DFT results

bcc Na
functional: DFT (PBEsol)
V/N: 36.4 A^3/atom
expt.: volume = 39.49 Å³/atom (293 K, diffraction)

VPb2O2F5 (space group P-1)
functional: PBE+U
V/N: 15.3 A^3/atom
expt.: volume = 14.36 Å³/atom (100 K, diffraction)

TaNbN2 (space group P-6), +3% biaxial strain in the (0001) plane
functional: DFT (PBEsol)
V/N: 11.7 A^3/atom

C3Si5 (space group C2/c)
functional: GFN1-xTB (tight binding)
V/N: 13.7 A^3/atom

Mo4Se5Te3 (space group Pm), -1.5% biaxial strain in the (001) plane
functional: r2SCAN+D3(BJ)-ATM
V/N: 22.3 A^3/atom

t-Se
functional: PBE+D3
remark: doubtful: it relaxed to a cell whose proportions differ from the given one's by over 8%
V/N: 25.7 A^3/atom
expt.: volume = 27.10 Å³/atom (diffraction)

LaLuAl2O6 (space group P-3m1), +0.75% biaxial strain in the (11-20) plane
functional: MACE-MPA-0 (machine-learned potential)
V/N: 12.5 A^3/atom

ordered Zr0.25Ti0.75O2 (space group C222), under biaxial strain of -1.2% in the (100) plane
functional: rigid-ion Morse (force field)
V/N: 12.0 A^3/atom

Al3InP4 (space group P-43m)
functional: GFN1-xTB (tight binding)
V/N: 22.6 A^3/atom

Ga2InSc3N6 (space group P3m1)
functional: DFT (r2SCAN)
V/N: 10.9 A^3/atom

AlBiFe2O6 (space group R3), -0.75% uniaxial strain along [0001]
functional: DFT (PBEsol)
V/N: 10.8 A^3/atom

L12 Co3Nb, under biaxial strain of -1% in the (001) plane
functional: DFT (PBEsol)
V/N: 11.4 A^3/atom

ordered Ta0.5Nb0.5P (space group Cm), under biaxial strain of +1.6% in the (010) plane
functional: PET-OMat-S (machine-learned potential)
V/N: 16.3 A^3/atom

GaIn3O6 (space group R3)
functional: DFT (PBEsol)
V/N: 11.9 A^3/atom

antiperovskite AlLa3C
functional: DFT (PBEsol)
V/N: 27.1 A^3/atom

rock-salt SnP (space group Fm-3m)
functional: PET-OMAD-S (machine-learned potential)
V/N: 20.9 A^3/atom